First-principles data

PBEsol predicts that ScZr3N (space group Pm-3m, No. 221) (pressurized to 1.5 GPa) has a density of electronic states g(E) within roughly 0.2 eV on either side of the Fermi level of 0.908 states/eV per atom.
PET-OMat-S (machine-learned potential) gives ordered In0.25Ga0.375Al0.375N (space group Pm, No. 6) a Debye characteristic temperature from elastic data of 595.5 K.
PET-OMat-S (machine-learned potential) gives FeIr3Ni2 (space group P3m1) a frequency of the lowest Γ-point optical mode (negative values denote imaginary frequencies) of 59.65 1/cm.
PBE+D3(BJ) gives ordered In0.125Ga0.875Te0.375Se0.625 (space group P3m1, No. 156) a unit cell dimension a of 3.924 Å, a unit-cell parameter c of 32.63 Å, a ρ of 5.268 g/cm³, an average nearest-neighbour interatomic distance of 2.531 Å, a minimum first-shell coordination distance d_min of In of 2.619 Å and a maximum distance from In to its first-shell neighbors of 2.635 Å.
r2SCAN gives rock-salt tantalum carbide a density of electronic states g(E) within roughly 0.2 eV on either side of the Fermi level of 0.304 states/eV per atom and a ⟨vF⟩ of 9.998 10⁵ m/s.
rev-vdW-DF2 gives ZrSi3C2Ge2 (space group P3m1, No. 156) (pressurized to 6 GPa) a unit cell dimension a of 3.053 Å, a unit-cell parameter c of 14.33 Å, a ρ of 4.948 g/cm³, an average nearest-neighbour interatomic distance of 2.119 Å and a mean distance between the Zr site and its first-shell neighbors of 2.216 Å.
optB88-vdW predicts that TaNbO5 (space group P2/m) (+2.4% biaxial strain in the (001) plane, other dimensions held) has a calculated Eg^dir of 2.506 eV.
AM05 predicts that Rb2PbCdCl6 (space group P4/mmm) has an average volume per atom of 33.0 Å3/atom.
PBEsol gives SnZrO4 (space group C2, No. 5) an average volume per atom of 25.2 Å3/atom.
BLYP gives Ni6InSn (space group P4/mmm) (remark: doubtful) a density of electronic states g(E) within roughly 0.2 eV on either side of the Fermi level of 0.941 states/eV per atom.
PBE+D3(BJ) predicts that ordered MoS1.5Se0.5 (space group Pmn21, No. 31) has a maximum distance from Mo to its first-shell neighbors of 2.522 Å.
AM05 gives AlB2-type scandium diboride (pressurized to 3 GPa) a calculated electronic band gap of 0.00 eV. Experiment gives ScB2 (P6/mmm) at ambient pressure a band gap of 0 eV (a metal, no gap).
LAK gives SnMn3 (space group P63/mmc, No. 194) (ferromagnetic) (remark: doubtful) a formation energy per atom of 0.00 eV atom⁻¹.
r2SCAN gives cubic cadmium fluoride a ρ of 6.385 g/cm³, an average nearest-neighbour interatomic distance of 2.333 Å, a unit cell dimension a of 5.388 Å and an average Cd-site bond length (8 nearest neighbors) of 2.333 Å. In experiments on it, the density is 6.33 g/cm³ (298 K) and a = 5.388 Å.
r2SCAN gives ordered Hf0.25Zr0.25Ti0.5O2 (space group Pm, No. 6) (remark: doubtful: it includes the strain energy of another functional's geometry) a formation energy per atom of -3.54 eV atom⁻¹.
LDA predicts that wurtzite Si0.5Ge0.5 (space group P63mc, No. 186) ((0001)-plane biaxial strain: +3.6%, cell clamped out of plane) (remark: without LO-TO splitting) has a highest optical phonon frequency at Γ of 391 1/cm. As measured, Si0.5Ge0.5 (diamond-type random alloy, Fd-3m) has a highest zone-centre phonon of 490 cm⁻¹ (film, 300 K, Raman scattering).